ordered Mg0.5Cd0.5Te (space group P-4m2, no. 115) was studied in DFT-PBE, where its volume equals 35 A^3/atom.
magnesium metavanadate (space group C2/m, no. 12) (at 4 gigapascals) was studied in PET-MAD-S 1.6 (machine-learned potential), where its volume equals 11 A^3/atom. As measured, MgV2O6 (C2/m) at ambient pressure has a volume of 11.28 Å³/atom (diffraction).